With AM05, we obtain for ordered LuTa0.5Nb0.5O4 (space group I-4) a volume of 11.8 Å³/atom. Calculations on AgBaBiSr (space group F-43m) (ε_biax = +1.5% in the (111) plane) with GGA-PBEsol yield a volume of 33.8 Å³/atom. With r²SCAN, we obtain for Al3InO8Sn (space group Cm) a volume of 11.6 Å³/atom. With HSE, we obtain for TaMo5 (space group P2/m) a volume of 15.8 Å³/atom. Calculations on ordered Cd0.125Hg0.5Zn0.375Se (space group R3m) with HSE yield a volume of 27.0 Å³/atom. With GGA-PBEsol, we obtain for F6PdRu (space group R-3) (ε_biax = -1% in the (0001) plane) a volume of 12.7 Å³/atom. With mBEEF, we obtain for CaLaRu2Sn2 (space group P4mm) (ε_biax = +3% in the (001) plane) a volume of 25.4 Å³/atom. With HSE, we obtain for RbBa2TlI6 (space group R3) a volume of 54.5 Å³/atom. Calculations on Cl2Cs2F4S (space group I4/m) with r²SCAN yield a volume of 28.0 Å³/atom. With HSE12, we obtain for AlPt2Rh (space group P4/mmm) a volume of 14.1 Å³/atom. Calculations on Be4CN8Si3 (space group C2) (-3.6% [001] uniaxial strain) with r²SCAN yield a volume of 7.9 Å³/atom. Calculations on CuGa3P2Te2 (space group P-4m2) with GGA-PBEsol yield a volume of 23.2 Å³/atom. With r²SCAN, we obtain for ordered In0.8Al0.2P0.2Sb0.8 (space group R3m) a volume of 32.1 Å³/atom. With HSE, we obtain for STi (space group P6_3/mmc) a volume of 14.4 Å³/atom. In experiments on it, the volume is 15.18 Å³/atom (diffraction). Calculations on AgAl3NiPt (space group P4mm) with DFT-LDA yield a volume of 13.7 Å³/atom. Calculations on ordered SnS1.5Te0.5 (space group P-3m1) with rVV10 yield a volume of 26.2 Å³/atom. With DFT-LDA, we obtain for In3GaSe4 (space group Cmcm) a volume of 25.1 Å³/atom. Calculations on BrCl3KNa2Tl (space group Pm) (ε_biax = -3% in the (001) plane) with CAM-B3LYP yield a volume of 27.7 Å³/atom. Calculations on AlIn2NP2 (space group P3m1) with rSCAN yield a volume of 20.2 Å³/atom. With HSE06+D3(BJ), we obtain for AgCuO10Se4 (space group P-1) a volume of 14.4 Å³/atom. With GGA-PBEsol, we obtain for CuAlSTe (space group Cc) (+2% biaxial strain in the (001) plane) a volume of 22.3 Å³/atom. With r2SCAN+rVV10, we obtain for Ge4S3Se3Te2 (space group P3m1) a volume of 23.0 Å³/atom. With PET-OMAD-S+D3(BJ) (machine-learned potential), we obtain for Cl3F (space group Cmc2_1) a volume of 22.6 Å³/atom. Calculations on PTa (space group I4_1md) with vdW-DF2 yield a volume of 17.0 Å³/atom. With HISS, we obtain for FrRbAg2Te2 (space group P-3m1) a volume of 37.0 Å³/atom. With GGA-PBEsol, we obtain for MoTa2 (space group Fmmm) a volume of 16.8 Å³/atom. With r²SCAN, we obtain for BeCd3S4 (space group P-43m) a volume of 22.1 Å³/atom. With HISS, we obtain for ZnHg3Se4 (space group Amm2) a volume of 28.6 Å³/atom. With r²SCAN, we obtain for ordered Ba0.5Sr0.5SnN2 (space group I-4) (+1% [110] uniaxial strain) a volume of 17.8 Å³/atom. With OFR2, we obtain for CuRhYZn (space group F-43m) a volume of 16.3 Å³/atom. Calculations on CdMgO3Zn (space group P3m1) (ε_biax = -1% in the (0001) plane) with PET-MAD-S 1.6 (machine-learned potential) yield a volume of 13.0 Å³/atom. With Stillinger-Weber (force field), we obtain for ordered CdS0.2Se0.6Te0.2 (space group R3m) (under an applied pressure of 2 GPa) a volume of 27.2 Å³/atom.